r²SCAN+U+rVV10 run on Co2(PO4)F (C2/c) finished: net magnetic moment = 0.00 μB/atom
r²SCAN+D4 run on (C2H6O2Se)(CH4O2Se) (P1, no. 1) finished: calculated least direct gap = 4.46 eV
r²SCAN run on LuFeBe4 (P-6m2, no. 187) finished: net magnetic moment = 0.00 μB/atom
r²SCAN run on LuScFeNi6 (R-3m, no. 166) finished: volume = 13.3 Å³/atom
r²SCAN run on chalcopyrite copper iron sulfide finished: density = 4.23 g/cm³, energy above competing phases = -82 meV/atom, cohesive energy = 4.16 eV/atom; vs experiment: density 4.2 g/cm³
r²SCAN run on strontium oxide (SrO) (P3m1, no. 156) finished: calculated band gap = 2.20 eV; vs experiment: SrO (Fm-3m): band gap 5.8 eV
HSE06 with spin-orbit coupling run on NaTaN2 (R-3m) finished: calculated band gap = 2.20 eV
r²SCAN run on Zr3O (P6322) finished: density = 6.70 g/cm³, energy above competing phases = 7 meV/atom, cohesive energy = 6.49 eV/atom, states at Fermi level = 0.69 per eV per atom
r²SCAN run on Ni2BeAl (P4/mmm, no. 123) (remark: the magnetic order is undecided) finished: net magnetic moment = 0.06 μB/atom
HSE06 run on Mg(BF4)I (C2/c, no. 15) finished: calculated least direct gap = 5.14 eV
r²SCAN+U run on CdCrF6 (R-3, no. 148) finished: density = 4.34 g/cm³, energy above competing phases = -41 meV/atom
r²SCAN run on Nb3VS6 (P6322, no. 182) (remark: the magnetic order is undecided) finished: largest atomic moment = 1.80 μB, magnetisation = 0.00 T, size of the spin polarisation at Fermi level = 0.0 %, lead of parallel spins over the best other order = -3 meV per magnetic atom
GGA-PBE run on LaOsSi3 (I4mm) finished: volume = 18.5 Å³/atom
HSE06 run on AgPbF7 (P-1, no. 2) finished: formation energy = -1.45 eV/atom
r²SCAN run on Co3Ge (Pm-3m, no. 221) finished: largest atomic moment = 1.68 μB, size of the spin polarisation at Fermi level = 48 %, lead of parallel spins over the best other order = 11 meV per magnetic atom
r²SCAN+U run on vanadium(III) chloride (VCl3) (P-1, no. 2) finished: largest atomic moment = 1.75 μB, magnetisation = 0.00 T, lead of parallel spins over the best other order = -1.4 meV per magnetic atom
r²SCAN run on RbY(SeO3)Cl2 (P-1, no. 2) finished: volume = 24.2 Å³/atom
HSE06 run on magnesium silver antimonide (MgAgSb) (F-43m, no. 216) finished: calculated band gap = 0.87 eV; vs experiment: MgAgSb (I-4c2): band gap 0.16 eV (estimate from experiment)
r²SCAN+U run on Cs2AgNiF6 (P4/mmm) finished: formation energy = -2.33 eV/atom
GGA-PBEsol run on EuTiBO5 (C2/c, no. 15) finished: PBEsol gap of the bands other than f, at the valence in the Hubbard-I limit = 2.7 eV
r²SCAN run on Sr2CuFeO3S (P4/nmm) finished: density = 5.26 g/cm³, energy above competing phases = -5 meV/atom, cohesive energy = 5.07 eV/atom
r²SCAN+rVV10 run on ThMn2AsN (Cmcm, no. 63) finished: volume = 17.9 Å³/atom
r²SCAN+U run on CsNiO2 (Pna21, no. 33) finished: density = 5.24 g/cm³, energy above competing phases = 77 meV/atom
r²SCAN+rVV10 run on Bi2GaAlO6 (R3) finished: volume = 11.5 Å³/atom
r²SCAN run on LiWN2 (P63/mmc, no. 194) finished: net magnetic moment = 0.13 μB/atom
HSE06 run on tin monosulfide (SnS) (Ama2, no. 40) finished: calculated least direct gap = 1.14 eV; vs experiment: SnS (orthorhombic layered Pmcn, Pnma): smallest direct gap 1.29 eV (300 K, polarised photoluminescence)
r²SCAN run on Ta3W2B4C3 (P-6m2, no. 187) finished: volume = 9.8 Å³/atom
r²SCAN, from the elastic constants run on Ca2BN2(N3) (C2/m, no. 12) finished: longitudinal sound speed of a polycrystal = 5.71 km/s, shear sound speed of a polycrystal = 2.52 km/s, Debye temperature from the elastic constants = 314 K
GGA-PBE run on LiBe2GaS4 (Pc, no. 7) finished: net magnetic moment = 0.00 μB/atom
r²SCAN+rVV10 with independent particles and HSE06's gap, where absorption reaches 1 per μm run on strontium indium sulfide (SrIn2S4) (Cmcm, no. 63), gap: HSE06, wavelength: 589, thickness: 500 (remark: by direct transitions alone, 0.24 eV above the indirect gap) finished: photon energy at which absorption reaches 1 per μm = 2.01 eV
HSE06 run on Si3N2H3Cl7 (Cm) finished: calculated least direct gap = 7.08 eV
r²SCAN run on Fe6Co9Cu (P4/mmm, no. 123) finished: energy above competing phases = 39 meV/atom, states at Fermi level = 0.37 per eV per atom